stannite Cu2CdSnS4 (I-42m) was studied in DD-r2SCANH with spin-orbit coupling, where its offset of the lowest direct gap above the band gap computed with DD-r²SCANH equals 0.00 eV.

Measurements on TlTaS3 (Pnma) find a band gap of 0.78 eV (chain structure of edge-sharing double octahedra, powder, optical measurement). TlTaS3 (Pnma) was studied in evGW0 from r2SCAN, where its minimum vertical QP gap in eigenvalue-only self-consistent GW with fixed W (evGW0) equals 1.25 eV.